orthorhombic La-Pt-Pd-Ga compound LaPtPd2Ga2 in Cmmm, -3.6% isotropic strain within the (010) plane | r²SCAN | volume 17.6 Å³ per atom
monoclinic Ge1 Hf1 Si1 Zr1 in P21/m | PET-OMat-S (machine-learned potential) | volume 18.1 Å³ per atom
GeBi2Se4 in R-3m | PBEsol | volume 24.6 Å³ per atom
Cs2LiYI6 in Fm-3m, -1% uniaxial strain along [110] | PBEsol | volume 40.8 Å³ per atom
trigonal Hg2 Mg2 S1 Te3 in P3m1 | r²SCAN | volume 32.1 Å³ per atom
orthorhombic Cd7 Mg1 Se1 Te7 in Pmm2 | r²SCAN | volume 34.2 Å³ per atom
rhombohedral digallium trisulfide in R-3m | rVV10 | volume 19.6 Å³ per atom [experiment: Ga2S3 (Cc): volume 21.34 Å³/atom (294 K, diffraction)]
rhombohedral Mo3S4 (molybdenum sulfide) in R-3 | r²SCAN | volume 19.3 Å³ per atom [experiment: volume 18.99 Å³/atom (diffraction)]